When Cu4HfTe4 in I-42m is calculated with B3PW91, the atomic volume is 25 Å³ per atom.

We ran PBEsol on HSE06 bands with spin–orbit coupling on ordered Sc0.25In0.25Al0.5N in R3m and found that its orientation-averaged electron mobility at 300 K is 146.7 cm²/Vs, its in-plane (basal) electron mobility at 300 K is 162.9 cm²/Vs, its μ_e along c at 300 K is 114.2 cm²/Vs, its average in-plane electron mobility at 300 K (strain plane) is 162.9 cm²/Vs, its out-of-plane electron mobility at 300 K under in-plane strain is 114.2 cm²/Vs and its p-type carrier mobility at 300 K (orientational average) is 89.80 cm²/Vs.

When ordered Mg0.4Cd0.4Zn0.2Te in R3m (sheared by +1.12% between the [0001] and [1-100] axes) is calculated with DFT-HSE06, the calculated E_g^dir is 2.037 eV.

When Li3SeF in Pm-3m is calculated with DFT-r2SCAN, the calculated E_g^dir is 4.863 eV.

We ran PBEsol+DMFT on half-Heusler TaFeSb (+1.6% biaxial strain parallel to (111)) and found that its calculated band-gap energy is 0.7 eV. Measurements on unstrained TaFeSb (F-43m) find a band gap of 0.53 eV (room-temperature FTIR reflectance).

We ran DFT-PBEsol on MgCrF6 in R-3 and found that its formation energy per atom is -2.9 eV per atom.

We ran DFT-HSE06 on Pt4Mg3In5 in P-43m and found that its DOS near E_F (about ±0.4 eV) is 0.394 states/eV per atom.

We ran DFT-PBEsol on CoGe in Pnma (-1% biaxial strain parallel to (010)) and found that its DOS near E_F (about ±0.2 eV) is 0.824 states/eV per atom, its elastic strain energy is 1.453 meV atom⁻¹ and its average in-plane normal stress (+ tensile, − compressive) is -1.499 GPa.

When YRhH6 in R-3m is calculated with DFT-PBEsol, the formation energy per atom is -0.5 eV per atom.

When AgNiP in I4/mmm is calculated with DFT-PBEsol, the formation energy per atom is -0.2 eV per atom.

When CuAu-type CuGaSe2 is calculated with DFT-r2SCAN, the ρ is 5.548 g/cm^3, the nearest-neighbor distance averaged over all atoms is 2.407 angstrom, the a-axis lattice constant is 3.929 angstrom, the lattice parameter c is 5.646 angstrom and the mean bond length between the Cu site and its 4 nearest neighbours is 2.395 angstrom. As measured, CuGaSe2 (chalcopyrite, I-42d) has a density of 5.56 g/cm³.

We ran DFT-HSE06 on AgRhSe2 in R3m and found that its atomic volume is 21 Å³ per atom.

We ran DFT-PBEsol on CaHfSb2 in R3m (remark: without LO-TO splitting) and found that its highest-frequency Γ mode without LO–TO splitting is 194 1/cm.

When SrCdZn2In in Imm2 is calculated with r2SCAN+SOC, the calculated band-gap energy is 0.0 eV.

We ran HISS on YSc2Al6 in P6/mmm (remark: without LO-TO splitting) and found that its highest-frequency Γ mode without LO–TO splitting is 433 1/cm.

When MgCuZnCdSe4 in I-4 (at 4 GPa) is calculated with DFT-r2SCAN, the atomic volume is 23 Å³ per atom.